DFT results

Experimentally, SrGeO3 (C2/c) has a band gap of 5.2 eV (optical transmission). Calculations on α-SrGeO3 with HSE06 hybrid DFT yield a calculated band gap of 5.29 eV.
With HSE06 hybrid DFT, we obtain for KInNb2B4O12 (Pc) a calculated band gap of 3.80 eV.
Calculations on Ta10Te5Se13 (Cmc2_1) with r2SCAN+rVV10 yield a calculated band gap of 0.00 eV.
Calculations on Pb21CoV6O28(PO4)7 (R3) with HSE06 hybrid DFT yield a calculated band gap of 2.82 eV.
With HSE06 hybrid DFT, we obtain for TiV4MoO9 (P3) a calculated band gap of 1.50 eV.
With r2SCAN meta-GGA, we obtain for K2PbZnO4 (Pc) a calculated band gap of 1.41 eV.
As measured, Ga3AlN4 (alloy, P63mc) has a band gap of 3.95 eV (film, 106 nm, 300 K, spectroscopic ellipsometry). With HSE06 hybrid DFT, we obtain for Ga3AlN4 (P-43m) a calculated band gap of 3.63 eV.
Calculations on Cd3(CO3)2 (R-3c) with HSE06 hybrid DFT yield a calculated band gap of 4.04 eV.
Calculations on La2Mo2O9 (P1) with r2SCAN meta-GGA yield a calculated band gap of 3.11 eV.
Calculations on CeZr2N4 (Pnma) with r2SCAN meta-GGA yield a calculated band gap of 0.53 eV.
In the lab, MoO3 (orthorhombic layered, Pnma) shows a band gap of 3.0 eV. Calculations on MoO3 (P6_3/m) with r2SCANh yield a calculated band gap of 4.11 eV.
Calculations on MnCr22VO72 (Pm) with HSE06 hybrid DFT yield a calculated band gap of 0.95 eV.
With HSE06 hybrid DFT, we obtain for BiMgTaO6 (P4_2nm) a calculated band gap of 2.69 eV.
Calculations on LiGaWTeO8 (P2) with DD-r2SCANH with spin-orbit coupling yield a calculated band gap of 5.47 eV.
With HSE06 hybrid DFT, we obtain for Ba3Sr9Bi4I6Br6 (C2) a calculated band gap of 2.06 eV.
With HSE06 hybrid DFT, we obtain for Ga2Al5IrO12 (P-1) a calculated band gap of 3.35 eV.
Measurements on InGaS3 (P61) find a band gap of 2.73 eV (imaging spectroscopic ellipsometry). With HSE06 hybrid DFT, we obtain for InGaS3 (Cmc2_1) a calculated band gap of 2.59 eV.
Calculations on In2GeI8 (C2/m) with G0W0 with spin-orbit coupling yield a calculated band gap of 2.86 eV.
Calculations on Ga4Se3S (P3m1) with HSE06 hybrid DFT yield a calculated band gap of 2.37 eV.
With r2SCAN meta-GGA, we obtain for RaIrGa4 (Pmma) a calculated band gap of 0.00 eV.
With HSE06 hybrid DFT, we obtain for SnGe3(SeO3)8 (P-1) a calculated band gap of 5.78 eV.
Calculations on Cs6W2O9 (Fm-3m) with HSE06 hybrid DFT yield a calculated band gap of 2.95 eV.
With HSE06 hybrid DFT, we obtain for AcTaO4 (P2_1/c) a calculated band gap of 5.81 eV.
Calculations on KVO3·H2O (Pna2_1) with GW (G₀W₀@r2SCAN) yield a calculated band gap of 5.62 eV.